First-principles data

* CaMn2Ge2 in I4/mmm, (100) surface, 5.9 Å film: LDA work function 3.72 eV
* MgZnSe2 in P3m1, (11-20) surface, 8.3 Å thick layer: PBE ionization energy 6.04 eV
* Hg2ZnTe3 in Imm2: r2SCAN volume 33.0 Å³/atom
* AuInSn2, (110) slab, thickness: approx. 7 Å, indexing: ordered cell, substitution: Ag for outermost In: r2SCAN calculated band gap 0.00 eV
* zinc-blende CdS in F-43m, neutral S interstitial, 32-atom cell: HSE06@PBE calculated widest gap near the Fermi level 1.755 eV, calculated gap between filled and empty levels 1.755 eV; vs experiment: undoped CdS (sphalerite, F-43m): band gap = 2.4 eV
* Ga2AlPAs2 in Imm2: PBE lattice constant a 4.005 Å, lattice constant b 12.01 Å, lattice constant c 5.658 Å
* TaPO in P2_1/c, (010) surface, 8.5 Å thick layer: r2SCAN density of states within about 0.2 eV of the Fermi level 0.265 states/eV per atom
* Ga2SeS in C2/m: LDA volume 22.4 Å³/atom
* InGaAs2 in P3m1: r2SCAN0 calculated smallest direct gap 1.414 eV; vs experiment: Ga0.5In0.5As (alloy, F-43m): band gap = 0.75 eV
* Pb2CuTeO6 in I4/m, substitutional N impurity at the O site (1-fold site), substitution level 1/30: PBEsol substitution energy 4.39 eV
* Nb4AsP3 in C2, substitutional Hf impurity at the Nb site (site 2 of 3), with 25% hafnium: PBE density of states within about 0.4 eV of the Fermi level 0.455 states/eV per atom
* CdAl2S4 in I4_1/amd, substitutional In impurity at the Al site, substitution level 1/8: PBE0@PBE calculated widest gap near the Fermi level 3.798 eV, calculated gap between filled and empty levels 3.798 eV; vs experiment: undoped CdAl2S4 (tetragonal, I-4): band gap = 4.2 eV (approximate)
* Ti2Sn in P63/mmc: PBEsol lattice constant a 4.689 Å, lattice constant c 5.561 Å, density 6.725 g/cm³, mean distance to the nearest neighbour 2.732 Å, shortest distance between two atoms 2.707 Å; vs experiment: a = 4.653, c = 5.7 Å (Ni2In type)
* 1T-SnSe2 in P-3m1, ultrathin sheet, 5-layer-thick film: r2SCAN electron affinity 5.33 eV; vs experiment: SnSe2 (P-3m1): electron affinity = 5.18 eV (n-type)
* PtAg in P-6m2, (11-20) surface, 7.0 Å thick layer: PBEsol+SOC density of states within about 0.2 eV of the Fermi level 0.647 states/eV per atom
* TiN in I4/mmm, substitutional Sn impurity at the Ti site, doped at 1 in 16, biaxially strained by +2.25% in the (001) plane: optB88-vdW density of states within about 0.4 eV of the Fermi level 0.410 states/eV per atom
* LaCo2Ge2 in I4/mmm, (100) surface, 6.0 Å thick layer: r2SCAN density of states within about 0.2 eV of the Fermi level 0.870 states/eV per atom
* matlockite-type SrFI, ultrathin sheet, 2-layer-thick film: r2SCAN+D4+SOC hole mass (harmonic mean over directions) 0.662 m_e
* Sn2GeS2Se4, neutral Sn antisite on the Se site (site 3 of 4) in a sheet, 27-atom supercell: HSE06 (remark: doubtful) electron affinity 4.56 eV
* rutile TiO2 in P42/mnm, (100) surface, 9.2 Å film: LDA (remark: doubtful: it includes the strain energy of another functional's geometry) surface energy 1.11 J/m2; vs experiment: TiO2 (rutile, P42/mnm): mean surface energy = 2.2 J/m² (anhydrous surface)
* In2Ga2Se3Te in P1, substitutional Br impurity at the Se site (site 1 of 3), biaxially strained by +1% in the ordered crystal's own (100) plane, 1 out of 12: PBE+D3 (remark: doubtful: it includes the strain energy of another functional's geometry) substitution energy 0.60 eV
* 4H-NbSe2, ultrathin sheet, 2-layer-thick film: LDA work function 5.92 eV; vs experiment: NbSe2 (P63/mmc): work function = 5.9 eV
* W3Se5S, ultrathin sheet: PBEsol (remark: doubtful) ionization energy 5.33 eV
* TiGeO4 in Cmmm, (010) surface, 16.1 Å film: LDA+U (remark: doubtful: it includes the strain energy of another functional's geometry) surface energy 1.45 J/m2